SevenNet-l3i5 (machine-learned potential) predicts that Ti₂TaBa₃O₉ [Cmmm, #65] (uniaxially strained by -1% along [001]) has a cell volume per atom of 14 Å^3/atom.
MACE-MPA-0 (machine-learned potential) predicts that ZrHf₂SiSe₈ [Cm, #8] has a formation energy per atom of -0.9 eV/atom.
GGA-PBE gives MgSr₂B₂O₆ [C2/m, #12] a cell volume per atom of 12 Å^3/atom. Experimentally, MgSr2B2O6 (C2/m) has a volume of 11.35 Å³/atom (113 K, diffraction).
GGA-PBE predicts that ZrVMnOs [F-43m] has a density of states within about 0.4 eV of the Fermi energy of 0.491 states/eV per atom.
RPBE predicts that TaSbO₅ [I4mm, #107] (remark: doubtful) has a harmonic average of the effective mass of holes over crystal directions of 1.484 m_0.
CHGNet 0.3.0 (machine-learned potential) predicts that CsCl-type AuMg (remark: without LO-TO splitting) has a maximum zone-center phonon frequency (no LO-TO splitting) of 156 1/cm.
r2SCAN meta-GGA predicts that InAuO₂ [P4/mmm, #123] has a density of states within about 0.2 eV of the Fermi energy of 0.355 states/eV per atom and an avg. Fermi velocity vF of 2.621 10⁵ m/s.
GGA-PBEsol gives ordered KTa₀.₅Nb₀.₅O₃ [P4/mmm, #123] (uniaxially strained by +2.4% along [001]) a theoretical Eg of 1.4 eV. Experiment gives unstrained KTa0.5Nb0.5O3 (alloy) a band gap of 3.6 eV.
SevenNet-0 (machine-learned potential) predicts that IrCo [P6₃/mmc, #194] (remark: not the ground state) has a formation energy per atom of 0.1 eV/atom.
DFT-LDA predicts that CdGa2SnO6 [P-3m1] (-2% biaxial strain in the (0001) plane) has a theoretical Eg of 0.0 eV.
GGA-PBEsol predicts that Mg₂BaP₂ [P3̄m1, #164] has a crystal density of 3.362 g/cm^3, an average distance from each atom to its closest neighbor of 2.745 angstrom, a unit-cell parameter a of 4.341 angstrom, a c-axis length of 7.501 angstrom and an average distance from the Mg site to its 4 nearest neighbors of 2.623 angstrom. Measurements on it find a = 4.367 Å (powder, Guinier X-ray diffraction).
LDA (VWN) predicts that TiTaCSi [R3m] has a theoretical Eg of 0.0 eV.
PBE+rVV10L predicts that an isolated sheet of ordered TiCl₁.₅Br₁.₅ (biaxial strain ε∥ = +1%) (remark: doubtful: the gap is so narrow that the bands may be crossed or inverted) has a theoretical Eg of 0.1 eV.
GGA-PBE gives PbSnSSe [R3m] a lowest Γ-point phonon frequency excluding acoustic modes (imaginary reported as negative) of 28.81 1/cm.
GGA-PBEsol gives hexagonal close-packed palladium a cell volume per atom of 15 Å^3/atom. As measured, Pd (Fm-3m) has a volume of 14.71 Å³/atom (diffraction).
RPBE gives 6H-carborundum [P6₃mc, #186] (input structure: variant 1 in space group P63mc) (remark: doubtful: it includes the strain energy of another functional's geometry) a formation energy per atom of -0.2 eV/atom. In experiments on SiC (P63mc), the formation enthalpy is -65.2 kJ/mol (6H, 298 K).